First-principles data

We ran HSE06 on monoclinic Sr<sub>2</sub>Ag<sub>2</sub>ZrS<sub>5</sub> in C2/m, #12 and found that its complexity factor of the holes in HSE06 is 1.3, its hole mass in HSE06, in the lightest direction is 0.33 mₑ, its hole mass in HSE06, in the heaviest direction is 2.16 mₑ, its least vertical distance from the holes' band to the next, near its edge, in HSE06 is 0.38 eV, its assured complexity factor of the holes in HSE06 is 1.3 and its assured density-of-states mass of the holes in HSE06 is 0.71 mₑ.
When the (110) face of cubic holmium stannate in Fd-3m, #227 is calculated with r2SCAN, the surface energy is 2.2 J/m².
We ran derived from AMSET without the carriers' screening of phonons (r²SCAN's bands fitted to HSE06's, with spin-orbit coupling), and from the phonons' Boltzmann equation (r²SCAN+rVV10) on monoclinic Mg<sub>2</sub>CdSe<sub>3</sub> in Cc, #9 and found that its peak figure of merit with holes at 900 K for the lattice scaled from 300 K is 0.336.
When monoclinic ferric arsenate is calculated with r²SCAN+U, the largest atomic moment is 3.90 μB, the magnetisation is 0.00 T and the lead of parallel spins over the best other order is -34 meV per magnetic atom. As measured, it has an ordered moment of 4.01 μB (for Fe, 4.2 K, time-of-flight neutron powder diffraction).